Computed values

Crystal; Space group; System; Method; Remark; Mean electron mass [electron masses]; experiment
SrCa2F6; I4/mmm; +2% biaxial strain in the (001) plane; DFT (PBEsol); -; 0.54; -
Cs2Pb2Cl3IBr2; Pmm2, no. 25; -1% (001) biaxial strain; DFT (PBEsol); -; 0.27; -
Ca2CdZnO4; Pm, no. 6; -; DFT-LDA; -; 0.32; -
Ca2ScVO6; I4/m, no. 87; +1% (001) biaxial strain; DFT-LDA; -; 0.89; -
CaH12O6Br2; P321, no. 150; +1% strain along the [0001] axis, no transverse cell relaxation; LAK; -; 0.41; -
layered Li2MnO3; -; +3% (001) biaxial strain; DFT-LDA; doubtful; 4.14; -
sphalerite-type CdSe; -; -; DFT (PBEsol); -; 0.05; CdSe (F-43m): electron mass 0.119 m_e (film, doped, 10.5 nm, 4.2 K, cyclotron resonance)
NaLaTa2O7; P4/mmm, no. 123; -; DFT (PBEsol); -; 0.50; -
Hf3SnO8; P-4m2, no. 115; pressure: 2 GPa; r2SCAN meta-GGA; -; 0.47; -
Li2GaAlO4; C2/m, no. 12; +3% (010) biaxial strain; DFT (PBEsol); -; 0.44; -
Be2Zn3S4Se; R3m, no. 160; +1.6% [11-20] uniaxial strain; r2SCAN meta-GGA; -; 0.44; -
In6AlP7; I-4m2, no. 119; +4.5% biaxial strain in (001), no Poisson relaxation; DFT-LDA; -; 0.04; -
SnSi5C6; C2; +0.8% biaxial strain in the (100) plane; DFT (PBEsol); -; 0.29; -
ordered Ge1.5Si1.5N4; P-6, no. 174; +1.5% (0001) biaxial strain; DFT (PBE); -; 0.35; -
vacancy-ordered double perovskite Cs2TiCl6; -; pressure: 4.5 GPa; DFT (PBEsol); -; 1.73; -
ordered AlP0.5As0.5; P3m1, no. 156; +1.2% shear, axes [0001] and [1-100]; r2SCAN meta-GGA; doubtful; 0.36; -